{"compound": "CdZn5S3Te3", "space_group": "P3m1", "system": "same cell size and shape as MgZn5S3Te3", "method": "DFT-HSE06", "computed bandgap [eV]": 0.6}
{"compound": "BaMn2Sb2", "space_group": "Fmmm", "method": "DFT-HSE06", "computed bandgap [eV]": 0.0, "lab value": "BaMn2Sb2 (tetragonal ThCr2Si2-type, I4/mmm): band gap 0.41 eV (four-probe electrical resistivity)"}
{"compound": "NbW", "space_group": "Cmmm", "system": "P = 2.5 GPa", "method": "DFT (LDA)", "computed bandgap [eV]": 0.0}
{"compound": "LaNiBi", "space_group": "F-43m", "system": "sheared by +3.6% between the [001] and [110] axes", "method": "DFT (LDA)", "computed bandgap [eV]": 0.3}
{"compound": "Cr2NiPtN", "space_group": "P4/mmm", "method": "rev-vdW-DF2", "computed bandgap [eV]": 0.0}
{"compound": "MgLaGe2", "space_group": "P4/mmm", "system": "same cell size and shape as MgLaSn2", "method": "DFT-HSE06", "computed bandgap [eV]": 0.0}
{"compound": "Ba3MoO6", "space_group": "C2/m", "system": "biaxially strained by +2% in the (010) plane", "method": "PBE0+SOC", "computed bandgap [eV]": 4.0}
{"compound": "HfMoS4", "space_group": "C2/c", "method": "DFT-HSE06", "computed bandgap [eV]": 0.0}
{"compound": "Ga2Al2P3Sb", "space_group": "Amm2", "system": "same cell size and shape as Ga2Al2As3Sb", "method": "DFT-HSE06", "computed bandgap [eV]": 0.7}
{"compound": "HfTi3Ge2", "space_group": "I4mm", "method": "optB88-vdW", "computed bandgap [eV]": 0.0}
{"compound": "Cd2SiGePAs3", "space_group": "P1", "method": "DFT-HSE06", "computed bandgap [eV]": 1.3}
{"compound": "Cu2ZnGeTe4", "space_group": "I-4", "system": "+1% biaxial strain in the (110) plane", "method": "DFT-HSE06", "computed bandgap [eV]": 0.6}
{"compound": "3R-gallium monoselenide", "method": "rev-vdW-DF2", "computed bandgap [eV]": 0.7, "lab value": "band gap 2.1 eV (Photoluminescence)"}
{"compound": "Ba2Zn2SiPb", "space_group": "P-6m2", "system": "sheared by +2.25% between the [1-100] and [11-20] axes", "method": "DFT-HSE06", "computed bandgap [eV]": 0.0}
{"compound": "2H-YCuO2", "system": "sheared by +3.6% between the [11-20] and [1-100] axes", "method": "DD-r2SCANH+SOC", "computed bandgap [eV]": 4.5, "lab value": "unstrained YCuO2 (phase not stated): optical gap 3.5 eV"}
{"compound": "HfZrSbN", "space_group": "P-6m2", "method": "LDA+SOC", "computed bandgap [eV]": 0.0}